DFT results

formula & space group & system & observed & functional & remark & result \\
\hline
(11$\bar{2}$0)-oriented Al$_2$Fe$_4$NbTa surface & R$\bar{3}$m & 8.4 Å thin film & - & optB88-vdW & doubtful & work function 4.39 eV \\
AlGaN$_2$ & P3m1 & - & - & mBJ & - & calculated widest gap near the Fermi level 4.127 eV; calculated gap between filled and empty levels 4.127 eV \\
TiCdBr$_5$Cl & - & freestanding sheet & - & PBEsol & - & formation energy -1.23 eV/atom \\
InScSe$_3$ & P3m1 & freestanding sheet, 3L & - & PBE+D3(BJ) & doubtful & work function 3.56 eV \\
Al$_2$AsSb & Cm & - & - & revPBE & - & hole mass (harmonic mean over directions) 0.197 m_e \\
(0 0 1)-oriented CrMoSi$_2$ surface & P2$_1$ & 4.7 Å thin film & - & LDA & - & density of states within about 0.2 eV of the Fermi level 0.876 states/eV per atom; spin polarisation near the Fermi level 1.15 %; largest spin moment on one atom 0.053 μB \\
copper tungsten sulfide & P$\bar{4}$2m & freestanding sheet, 3L & - & HSE06 & - & ionization potential 6.45 eV \\
MoNbS$_4$ & C2/m & - & - & LDA & doubtful: it includes the strain energy of another functional's geometry & formation energy -1.13 eV/atom \\
(10$\bar{1}$0)-oriented iron palladium surface & R$\bar{3}$m & 4.6 Å thin film & - & MEAM (force field) & - & surface energy 1.95 J/m2 \\
SiGeO$_4$ & C222$_1$ & - & - & PBE+D3(BJ) & doubtful: it includes the strain energy of another functional's geometry & formation energy -2.20 eV/atom \\
(0 0 1)-oriented B20 RuGe surface & - & 12.2 Å thin film & - & PBEsol & doubtful: it includes the strain energy of another functional's geometry & surface energy 1.94 J/m2 \\
L21 Rh$_2$MnGe & - & - & saturation moment per atom 1.155 μB (saturation magnetisation) & PW91 & - & magnetic moment 1.17 μB/atom \\
(11$\bar{2}$0)-oriented KNaCl$_2$ surface & R$\bar{3}$m & 8.5 Å thin film & - & LDA & - & ionization potential 6.28 eV \\
(11$\bar{2}$0)-oriented NbSiC$_2$ surface & P6$_3$mc & 8.0 Å thin film & - & PBE & - & density of states within about 0.2 eV of the Fermi level 0.416 states/eV per atom \\
(1 1 0)-oriented MoNb surface & I4$_1$/amd & 4.5 Å thin film & - & optB88-vdW & doubtful: the k-mesh, or the interpolation on it, may be too coarse & density of states within about 0.2 eV of the Fermi level 1.288 states/eV per atom \\
Fe2P-type palladium silicide & - & - & volume 13.94 Å³/atom (diffraction) & PET-MAD-S 1.6 (machine-learned potential) & - & volume 14.1 Å³/atom \\
NbVS$_4$ & Cmmm & - & - & PBEsol & - & density of states within about 0.2 eV of the Fermi level 0.645 states/eV per atom \\
Zn3CdS2Se2 & Pm & - & - & PBEsol & - & electron effective mass 0.10 m_e \\
NiTi$_7$Si$_8$ & Cm & neutral silicon vacancy defect (v$_{\mathrm{Si}}$) (site 6 of 6), pure-element reservoirs, 32-atom supercell & - & PBE & - & formation energy 2.12 eV \\
Sn$_2$PbBaF$_8$ & C2/m & freestanding sheet, layer count 1 & - & rev-vdW-DF2 & - & ionization potential 6.25 eV \\
(0 1 0)-oriented W$_2$GeSi$_3$ surface & Amm2 & 9.2 Å thin film & - & PBE & - & work function 4.39 eV \\
tantalum & Im$\bar{3}$m & hafnium substitutional (Hf$_{\mathrm{Ta}}$), 6.25% Hf doping & - & optB88-vdW & - & density of states within about 0.4 eV of the Fermi level 1.354 states/eV per atom \\
SnTi$_2$CdO$_6$ & R3 & vanadium at the tin position, 1 of 4 replaced & - & PBEsol & - & lattice constant a 5.253 Å; lattice constant c 15.03 Å; mean distance from the doped site to its 6 nearest neighbours 2.114 Å; change in volume per atom -2.999 % \\
AlB2N3 & I-4m2 & (100) surface, 5.4 Å film & - & WC & - & electron affinity 3.79 eV \\